{"compound": "tetragonal SrIn2Se4", "space_group": "I422", "system": "in the unit cell of CaIn2Se4", "method": "HSE12s", "calculated E_gap [eV]": 2.6}
{"compound": "tetragonal MgHgGe2As4", "space_group": "I-4", "system": "ε_[001] = -1.2%, uniaxial", "method": "HSE06", "calculated smallest direct gap [eV]": 0.627, "E_strain [meV atom⁻¹]": 0.552, "tension-positive uniaxial stress [GPa]": -0.581}
{"compound": "tetragonal LiAgB2O4", "space_group": "I-4", "method": "r²SCAN", "remark": "doubtful", "hole conductivity effective mass (directional harmonic mean) [m_0]": 2.289}
{"compound": "trigonal Ga3AlAs2Sb2", "space_group": "P3m1", "method": "MN12-SX", "calculated E_gap [eV]": 0.2}
{"compound": "β-BeO", "system": "(100) plane strained biaxially by +1.2%", "method": "RS-DDH", "calculated E_gap [eV]": 10.4, "experimental value": "unstrained BeO (P63mc): band gap = 10.6 eV"}
{"compound": "trigonal Ge3SeTe2", "space_group": "P3m1", "system": "biaxially strained by +2.4% in the (0001) plane, cell otherwise fixed", "method": "r²SCAN", "remark": "without LO-TO splitting", "highest phonon wavenumber at q = 0 (without LO–TO splitting) [cm⁻¹]": 183}
{"compound": "monoclinic CaIn2S3O", "space_group": "Cm", "method": "SevenNet-l3i5 (machine-learned potential)", "mean atomic volume [A^3/atom]": 22}
{"compound": "orthorhombic Hf2TiRu3Fe3Sn3", "space_group": "Imm2", "system": "in the unit cell of Hf2TiRu3Fe3Ge3", "method": "PBEsol", "lowest optical phonon frequency at Γ (imaginary shown as negative) [cm⁻¹]": 124.0}
{"compound": "trigonal Cd2MgSSe2", "space_group": "P3m1", "method": "PBEsol", "highest zone-center phonon frequency of the computed cell [cm⁻¹]": 343.6}
{"compound": "monoclinic Li2In2S3Se", "space_group": "C2", "method": "r2SCAN+SOC", "average electron effective mass [m_0]": 0.30}
{"compound": "tetragonal GeSn4SeTe4", "space_group": "I4mm", "method": "PET-OMAD-S (machine-learned potential)", "mean atomic volume [A^3/atom]": 29}
{"compound": "Ni2CuAl", "space_group": "I4/mmm", "method": "PBEsol", "mean atomic volume [A^3/atom]": 11}
{"compound": "AlB2-type TiB2", "method": "PBEsol", "remark": "doubtful: two programs disagree under PBEsol", "bulk resistivity at room temperature [μΩ·cm]": 6, "experimental value": "resistivity = 7 μΩ cm"}
{"compound": "rhombohedral Cd2Sc2O5", "space_group": "R3m", "method": "LDA", "hole conductivity effective mass (directional harmonic mean) [m_0]": 0.845}
{"compound": "tetragonal ScTiNi4Al2", "space_group": "P4/mmm", "method": "r2SCAN+rVV10", "density of states within about 0.2 eV of the Fermi energy [states/eV per atom]": 0.622}
{"compound": "rhombohedral Sn5S2Se2Te", "space_group": "R3m", "system": "(10-10) plane strained biaxially by -2.4%", "method": "PBEsol", "remark": "without LO-TO splitting", "highest phonon wavenumber at q = 0 (without LO–TO splitting) [cm⁻¹]": 218}
{"compound": "monoclinic AgHfPO5", "space_group": "C2/c", "method": "LDA", "average electron effective mass [m_0]": 0.53}
{"compound": "trigonal MoCu2Au2", "space_group": "P-3m1", "system": "in the unit cell of MoPd2Au2", "method": "LDA (VWN)", "calculated E_gap [eV]": 0.0}
{"compound": "Mg4BrClI6", "space_group": "Cm", "method": "SCAN+rVV10", "hole conductivity effective mass (directional harmonic mean) [m_0]": 0.683}
{"compound": "Ag4Au2TaNbSe3S5", "space_group": "Pm", "method": "r²SCAN", "density ρ [g cm⁻³]": 5.560, "mean nearest-neighbor separation [Å]": 2.432, "lattice parameter along the a axis [Å]": 5.926, "cell parameter along the b axis [Å]": 8.851, "lattice parameter c [Å]": 8.523, "lattice angle β of the conventional cell [deg]": 90.90}
{"compound": "rhombohedral BaTiP2", "space_group": "R-3m", "system": "in the unit cell of BaZrP2", "method": "PBEsol", "remark": "without LO-TO splitting", "highest phonon wavenumber at q = 0 (without LO–TO splitting) [cm⁻¹]": 271}
{"compound": "Mn2WCo3Pt3Ni3", "space_group": "P-1", "method": "PBEsol", "density of states within about 0.4 eV of the Fermi energy [states/eV per atom]": 0.968, "spin polarization near the Fermi level [%]": 8.98, "G_Hill [GPa]": 126.7, "modulus of elasticity (Hill average) [GPa]": 322.9, "highest zone-center phonon frequency of the computed cell [cm⁻¹]": 279.2, "maximum site-projected spin moment [μB]": 3.261}
{"compound": "tetragonal B7N4Sb3", "space_group": "I-4m2", "method": "PBEsol", "remark": "without LO-TO splitting", "highest phonon wavenumber at q = 0 (without LO–TO splitting) [cm⁻¹]": 1104}
{"compound": "rhombohedral ZrS2", "space_group": "R-3m", "method": "EV93", "calculated E_gap [eV]": 1.2, "experimental value": "ZrS2 (1T octahedral layered, P-3m1): band gap = 1.68 eV"}
{"compound": "tetragonal IrAgSn4", "space_group": "P4/mmm", "method": "LDA", "remark": "doubtful: it includes the strain energy of another functional's geometry", "E_f [eV atom⁻¹]": -0.1}
{"compound": "tetragonal WRuIr2", "space_group": "P4/mmm", "method": "HSE06", "density of states within about 0.2 eV of the Fermi energy [states/eV per atom]": 0.317, "mean Fermi velocity ⟨v_F⟩ [10⁵ m/s]": 6.973}
{"compound": "Cs5AuO2Se", "space_group": "P4/mmm", "method": "LDA", "remark": "doubtful", "hole conductivity effective mass (directional harmonic mean) [m_0]": 1.593}
{"compound": "tetragonal Cs2N3Br", "space_group": "P4/mbm", "method": "PBEsol", "remark": "doubtful", "hole conductivity effective mass (directional harmonic mean) [m_0]": 3.093}
{"compound": "monoclinic Ge2TeSe4S2", "space_group": "C2", "system": "ε_[010] = -3%, uniaxial", "method": "HSE06", "remark": "doubtful", "calculated smallest direct gap [eV]": 1.087}
{"compound": "monoclinic Sr2CaB2O6", "space_group": "C2/m", "method": "r²SCAN", "E_f [eV atom⁻¹]": -3.1}
{"compound": "tetragonal In4AlN5", "space_group": "I-4m2", "method": "LDA", "calculated E_gap [eV]": 0.2}
{"compound": "orthorhombic Ta3W5", "space_group": "Pmm2", "method": "r2SCAN+SOC", "mean atomic volume [A^3/atom]": 17}